First-principles data

PBE+D3 predicts that beta-CuGaO2 has a theoretical band gap of 0.22 eV. In the lab, it shows an optical gap of 1.47 eV (at an unstated temperature, by diffuse reflectance, on a powder).
revPBE gives MgHgO2 [P3m1] a theoretical band gap of 0.00 eV.
HSE06@PBE predicts that trigonal CdHg3S3Se3Zn2 [#157] has a theoretical band gap of 1.08 eV.
GW (G₀W₀@PBE) predicts that cubic GeSi7 [#215] (+2% [111] uniaxial strain) has a theoretical band gap of 0.79 eV.
GW (G₀W₀@PBE) predicts that tetragonal HfO8Zr3 [#115] ((001) biaxial strain, ε = +0.75%) has a theoretical band gap of 5.51 eV.
hybrid DFT (HSE06) predicts that trigonal S4TiZr [#156] (-1.5% [11-20] uniaxial strain) has a theoretical band gap of 0.97 eV.
DFT (r2SCAN) gives rhombohedral InN2Sc [#166] ((0001) biaxial strain, ε = -0.5%) a theoretical band gap of 1.41 eV.
DFT (LDA) predicts that orthorhombic O6Si2Ti [#21] ((100) biaxial strain, ε = +2.4%) has a theoretical band gap of 3.99 eV.
DFT-PBEsol gives tetragonal HfS4Zr [#115] a theoretical band gap of 0.65 eV.
DFT-PBE predicts that tetragonal KO8Ru4 [#87] (+1% [001] uniaxial strain, lateral dimensions fixed) has a theoretical band gap of 0.00 eV.
PBE0@PBE predicts that cubic BaO3Zr [#221] has a theoretical band gap of 5.69 eV. Experiment gives it a band gap of 5.3 eV (cubic perovskite).
DFT-PBEsol gives bcc Fe (+2.4% [001] uniaxial strain) a theoretical band gap of 0.00 eV. Experiment gives unstrained Fe (Im-3m) a band gap of 0 eV (a metal, no gap).
GW (G₀W₀@PBE) gives cubic Br3Li6N [#225] (at p = 12 GPa) a theoretical band gap of 3.77 eV.
DFT (r2SCAN) predicts that CuBiTe2 [R-3m] has a theoretical band gap of 0.00 eV.
DFT (r2SCAN) predicts that cubic perovskite Cl3CsGe has a theoretical band gap of 0.99 eV.
DFT (LDA) gives orthorhombic AgMo [#65] ((001) biaxial strain, ε = +0.8%) a theoretical band gap of 0.00 eV.
DFT-PBEsol predicts that orthorhombic CuLiS2 [#58] ((010)-plane biaxial strain: -4.5%, cell clamped out of plane) has a theoretical band gap of 0.25 eV.
DFT (r2SCAN) gives monoclinic Cs2LaLuS4 [#12] a theoretical band gap of 2.63 eV.
HSE06@PBE predicts that tetragonal MgNbO6Ta [#113] has a theoretical band gap of 4.34 eV.
hybrid DFT (HSE06) gives hexagonal-diamond Ge a theoretical band gap of 0.29 eV.
DFT-PBEsol predicts that Pd6Ge2Si [P-6] has a theoretical band gap of 0.00 eV.
GW (G₀W₀@PBE) gives marcasite-type FeSe2 (+2.4% [010] uniaxial strain) (remark: doubtful: the k-points may have missed a band edge, or a crossing of bands) a theoretical band gap of 0.52 eV. Measurements on unstrained FeSe2 (Pnnm) find a band gap of 0.9 eV.
PW91 gives zinc blende GeSi a theoretical band gap of 0.67 eV. As measured, Si0.5Ge0.5 (alloy, amorphous) has an optical gap of 1.43 eV (film, hydrogenated a-Si,Ge:H, about 50 at.% Ge, magnetron sputtered, Tauc plot).
GW (G₀W₀@PBE) gives cubic AsB a theoretical band gap of 1.76 eV. Measurements on AsB (F-43m) find a band gap of 1.82 eV (zincblende).
HSE06@PBE predicts that cinnabar-type HgO ((0001) biaxial strain, ε = -0.75%) has a theoretical band gap of 2.14 eV. When unstrained HgO (Pnma) is measured, the band gap is 2.2 eV (at an unstated temperature).
PW91 predicts that orthorhombic Hf2N2O [#36] has a theoretical band gap of 3.42 eV.
HSEsol gives PtPdSe4 [P21/c] (-2% uniaxial strain along [001]) a theoretical band gap of 0.98 eV.
mBJ predicts that hexagonal HfO4Si [#186] (in the GeSiO4 lattice) has a theoretical band gap of 9.29 eV. As measured, unstrained HfO4Si (amorphous) has a band gap of 6.0 eV.
PBE0+D3(BJ) predicts that orthorhombic BaHfO6SrTi [#47] (-3% [001] uniaxial strain) has a theoretical band gap of 4.63 eV.
GW (G₀W₀@PBE) gives hexagonal Ga2SeTe [#186] a theoretical band gap of 1.11 eV. In the lab, GaTe0.5Se0.5 (alloy, monoclinic, C2/m) shows a band gap of 1.8 eV (nanostructure, photoluminescence).
DFT (r2SCAN) gives cubic BaGd [#221] ((001) biaxial strain, ε = +2%) a theoretical band gap of 0.00 eV.
DFT-PBE gives monoclinic GeN8Si4Sn [#6] a theoretical band gap of 2.60 eV.